Computed values

[PET-OMat-S (machine-learned potential)] Ir3TeSe5 (No. 8): ΔEf = -0.30 eV atom⁻¹
[PBEsol] InAuNiSn (No. 156), (11-20) face, 4.1 Å film (remark: doubtful: the k-mesh, or the interpolation on it, may be too coarse): D(E) averaged from about 0.2 eV below to about 0.2 eV above EF = 0.534 states/eV per atom
[PBE] Ba2BiTaO6 (No. 87), neutral Ba vacancy defect, 30-atom cell: computed widest DOS gap near the Fermi level EF = 2.036 eV, computed HOMO-LUMO gap = 0.517 eV; vs measured: Ba2BiTaO6 (R-3): band gap = 3.2 eV (film, 40 nm, optical absorption)
[SevenNet-0 (machine-learned potential)] Ni6CuAl (No. 123), substitutional Pd on the Cu site, 1 in 4: substitutional energy = 0.22 eV
[PET-MAD-S 1.6 (machine-learned potential)] Zr3N2 (No. 167): ΔEf = -1.67 eV atom⁻¹
[revPBE] rock-salt PbTe, (110) face, 13.6 Å film: IP = 4.66 eV; vs measured: PbTe (Fm-3m): ionisation energy = 4.9 eV (photoemission threshold)
[r2SCAN+D4] ordered Mg0.25Zn0.75O (No. 25), substitutional P on the O site (next to 1 Mg and 3 Zn), 1 in 16: total spin magnetic moment of the cell = 1 μ_B, highest spin magnetic moment among all atomic sites = 0.318 μ_B
[PBE] orthorhombic Cu2MnGeS4 (remark: doubtful: the gap is so narrow that the bands may be inverted): average electron effective mass = 1.40 m_0
[PBEsol] CsScF4 (No. 119), (100) face, 16.2 Å film: electron affinity χ = 2.41 eV
[HSE06] BiScSeTe2, neutral antisite Se on the Te sublattice (next to 2 Bi and 1 Sc) in a sheet, 20-atom cell (remark: doubtful): IP = 5.71 eV
[LDA] LiPt, (11-20) film, about 8 Å thick: WF = 3.73 eV
[HSE06@PBE] cubic CdSe (No. 216): computed electronic band gap = 1.24 eV; vs measured: band gap = 1.67 eV (zincblende)
[r2SCAN] CoSbS (P213), neutral Co vacancy, 24-atom cell: avg. 1NN radial relaxation around the defect (+ outward, − inward) = 0.047 Å, maximum host-atom displacement = 0.145 Å
[PBEsol] CoCu (No. 187): D(E) averaged from about 0.2 eV below to about 0.2 eV above EF = 1.060 states/eV per atom, average electron speed at the Fermi level = 3.017 10⁵ m/s, spin polarisation of the electronic states near the Fermi level = -67.36 %, highest spin magnetic moment among all atomic sites = 1.563 μ_B
[r2SCAN] HfSnPtSe6 (P3m1), neutral Hf vacancy, 36-atom cell (remark: doubtful: the moment doesn't fit the electron count, so bands are partly filled on this k-mesh): computed HOMO-LUMO gap = 0.000 eV
[LDA] Ta2S5 (C2/m), sheet, 1 layer: IP = 6.08 eV
[PBE] FeTaO4 (No. 14): highest spin magnetic moment among all atomic sites = 3.833 μ_B; vs measured: FeTaO4 (P42/mnm): ordered moment = 2.96 μB (for Fe, 77 K)
[LAK] ilmenite NaBiO3, substitutional Mg on the Na site, 1 in 6: computed widest DOS gap near the Fermi level EF = 0.994 eV, computed HOMO-LUMO gap = 0.000 eV; vs measured: undoped NaBiO3 (R-3): band gap = 2.53 eV
[PBEsol] ordered In0.5Ga0.5Sb0.5P0.5 (No. 24) (remark: doubtful: the gap is so narrow that the bands may be inverted): average electron effective mass = 0.02 m_0
[PBE] Hf2S (P63/mmc): D(E) averaged from about 0.2 eV below to about 0.2 eV above EF = 0.431 states/eV per atom
[HSE06@PBE] tetragonal SrHfO3 (No. 140): computed electronic band gap = 5.89 eV; vs measured: SrHfO3 (cubic perovskite, Pm-3m): band gap = 6.1 eV
[optB88-vdW] ZrN (No. 194), substitutional Ti on the Zr site, 1 in 18 (remark: doubtful: it includes the strain energy of another functional's geometry): substitutional energy = 0.56 eV
[PET-MAD-S 1.6 (machine-learned potential)] ordered NbPSe0.25S0.75 (No. 5): G_VRH = 67.05 GPa, E_Hill = 171.9 GPa, maximum zone-centre vibrational frequency of the computational cell = 372.5 cm⁻¹, enthalpy of mixing ΔH_mix from the Immm end members NbPSe and NbPS = 7.891 meV per atom, νH = 0.282, polycrystalline P-wave velocity = 6.279 km s⁻¹
[PBE+SOC] PbSn (No. 51), (100) face, 11.8 Å film: WF = 4.10 eV